DFT results

DFT (LDA) run on rutile GeO2 (space group P42/mnm) finished: E_form = -2.06 eV/atom [experimental value: formation enthalpy -580.1 kJ/mol (298.15 K)]
SevenNet-0 (machine-learned potential) run on Cu1 O6 Pb2 Zn1 (space group #146) finished: E_form = -0.88 eV/atom
SCAN run on As1 Ba1 P1 Pd2 (space group #99) finished: E_form = -0.88 eV/atom
DFT-PBE run on Ga1 N3 Sc2 (space group #71), at 5 GPa finished: largest Ga–ligand distance in the first coordination shell = 2.237 Å, volumetric change = -2.396 %
DFT-PBE run on Cr2 Hg1 S4 (space group #227), +1.5% uniaxial strain along [001], other dimensions held finished: magnetization M = 0.86 μB per atom [experimental value: unstrained Cr2 Hg1 S4 (Fd-3m): saturation moment per atom 0.8571 μB (2 K, SQUID magnetometry)]
hybrid DFT (HSE06) run on In4Ga2P3As3 (space group Cm), +3% biaxial strain in the (001) plane (remark: doubtful: the step to a band edge, which was taken from another method's bands, may not hold here) finished: calculated energy band gap = 0.64 eV
DFT (LDA) run on Al1 Ga2 In3 P6 (space group #8), +2.25% biaxial strain in the (001) plane finished: hole eff. mass (directional harmonic avg.) = 0.182 m_0, strain energy = 8.088 meV per atom, average in-plane normal stress (+ tensile, − compressive) = 2.574 GPa
DFT-PBEsol run on B4 Th1 W1 (space group #65) finished: θD from elastic constants = 624.3 K
DFT-PBE run on BaCaNI (space group Pmm2) finished: frequency of the lowest Γ-point optical mode (negative values denote imaginary frequencies) = 26.10 1/cm
DFT-PBE run on Hf3TiCN3 (space group P4mm), -1% biaxial strain in the (110) plane finished: mean density of states in a window of roughly ±0.2 eV centred on EF = 0.319 states/eV per atom, strain energy = 4.608 meV per atom, average in-plane normal stress (+ tensile, − compressive) = -6.444 GPa
DFT-PBEsol run on Sr2TiFeO6 (space group Fm-3m) finished: cell volume per atom = 11.1 Å³ per atom
hybrid DFT (HSE06) run on In4SbP3 (space group P-43m) finished: calculated smallest valence-to-conduction band gap at the same k-point = 0.649 eV
rSCAN run on ordered Ga0.75Al0.25N (space group #215) finished: cell volume per atom = 11.4 Å³ per atom
DFT-PBE run on WNbAl6 (space group P4/mmm) finished: cell volume per atom = 15.6 Å³ per atom
r²SCAN+D3(BJ) run on cubic RuO4, +1.2% biaxial strain in the (111) plane finished: lattice parameter along the a axis = 8.389 Å, crystallographic density Dx = 3.715 g/cc, mean nearest-neighbour distance = 1.689 Å, minimum first-shell distance around Ru = 1.688 Å, largest Ru–ligand distance in the first coordination shell = 1.689 Å, out-of-plane strain normal to (111) = -0.674 % [experimental value: unstrained RuO4 (monoclinic, C2/c): density 3.29 g/cm³ (relative density)]
DFT (LDA) run on B2 NiZn finished: cell volume per atom = 11.0 Å³ per atom [experimental value: volume 12.30 Å³/atom (diffraction)]